DFT results

We ran HSE06+D3 on CdGeIn2N4 (I-42m, tetragonal) and found that its volume per atom is 13.9 Å³ per atom.
We ran r²SCAN on Cs2BaSiO4 (C2/m) and found that its volume per atom is 20.7 Å³ per atom.
When As3B4P (Pmn21, orthorhombic) is calculated with r2SCAN+rVV10, the volume per atom is 13.1 Å³ per atom.
We ran r²SCAN on Au2Cu2SeTe5 (Pmmn, orthorhombic) and found that its volume per atom is 26.2 Å³ per atom.
We ran PBEsol on Al2Li2Pt (R-3m, rhombohedral) and found that its volume per atom is 14.2 Å³ per atom.
We ran HSE06+D3 on AsB17N18 (P3m1, trigonal) and found that its volume per atom is 10.3 Å³ per atom.
We ran r2SCAN+rVV10 on Bi2O14PbSe2Te (P-31c, trigonal) and found that its volume per atom is 15.6 Å³ per atom.
We ran r2SCAN+rVV10 on AgBa2Bi (Fm-3m, cubic) and found that its volume per atom is 36.4 Å³ per atom.
When AgCdHg2InS4Te (C2221, orthorhombic) is calculated with r2SCAN+rVV10, the volume per atom is 26.6 Å³ per atom.
Experimentally, CdK2O2 (Pbcn) has a volume of 19.20 Å³/atom (diffraction). When CdK2O2 (Pbcn, orthorhombic) is calculated with r²SCAN, the volume per atom is 19.1 Å³ per atom.
When AgAl5Se6Te2 (P2, monoclinic) is calculated with r2SCAN+rVV10, the volume per atom is 26.0 Å³ per atom.
Experiment gives IrNb (P4/mmm) a volume of 15.67 Å³/atom (diffraction). When CuAu-type IrNb is calculated with PBEsol, the volume per atom is 15.6 Å³ per atom.
We ran r²SCAN on AuNb3O12Th2 (C2/c, monoclinic) and found that its volume per atom is 13.8 Å³ per atom.
We ran r2SCAN+U on BiCu31O48 (R3) and found that its volume per atom is 9.6 Å³ per atom.
As measured, Al2BaO4 (P63) has a volume of 14.95 Å³/atom (diffraction). When hexagonal Al2BaO4 (P63, hexagonal) is calculated with r²SCAN, the volume per atom is 14.9 Å³ per atom.
When Cl31Dy15I16Mg2 (P1, triclinic) is calculated with optB86b-vdW, the volume per atom is 33.6 Å³ per atom.
When Ga3Al2O6(AsO4) (Pmn21) is calculated with r2SCAN+rVV10, the volume per atom is 12.2 Å³ per atom.
When C5TaTi2W2 (R-3m, rhombohedral) is calculated with r²SCAN, the volume per atom is 10.7 Å³ per atom.
We ran r2SCAN+rVV10 on La7Ni4Sb3Te6 (P31m, trigonal) and found that its volume per atom is 31.6 Å³ per atom.
When Fe3MnN4 (R3m, rhombohedral) is calculated with r²SCAN, the volume per atom is 10.9 Å³ per atom.
When Mg2O9Sc2Ti2 (P-3c1, trigonal) is calculated with HSE06, the volume per atom is 10.7 Å³ per atom.
When Rb2Cu2HfSe4 (P42/mcm) is calculated with r²SCAN, the volume per atom is 26.9 Å³ per atom.
When InSn2Sb (R3m) is calculated with r2SCAN+rVV10, the volume per atom is 34.9 Å³ per atom.
We ran r²SCAN on RbKHf4Sb4ON (P4/mmm) and found that its volume per atom is 26.4 Å³ per atom.
We ran r²SCAN on AlPd2Zn (Fm-3m, cubic) and found that its volume per atom is 14.1 Å³ per atom.
We ran r²SCAN on BaCu2S3SeSn (Ama2, orthorhombic) and found that its volume per atom is 24.1 Å³ per atom.
We ran r2SCAN+rVV10 on Na6BiS2 (P-3m1) and found that its volume per atom is 26.0 Å³ per atom.
When B12Ba2KNaSe2 (C2221, orthorhombic) is calculated with r²SCAN, the volume per atom is 15.0 Å³ per atom.
We ran r²SCAN on CaO4Sb2 (P21/m, monoclinic) and found that its volume per atom is 17.1 Å³ per atom.
When MgNiO6Ti2 (R3, rhombohedral) is calculated with r2SCAN+U, the volume per atom is 10.2 Å³ per atom.
Experiment gives BiPt (P63/mmc) a volume of 22.13 Å³/atom (diffraction). When NiAs-type BiPt is calculated with r2SCAN+rVV10, the volume per atom is 22.7 Å³ per atom.
When La4N6O5Si4 (P213, cubic) is calculated with r²SCAN, the volume per atom is 14.5 Å³ per atom.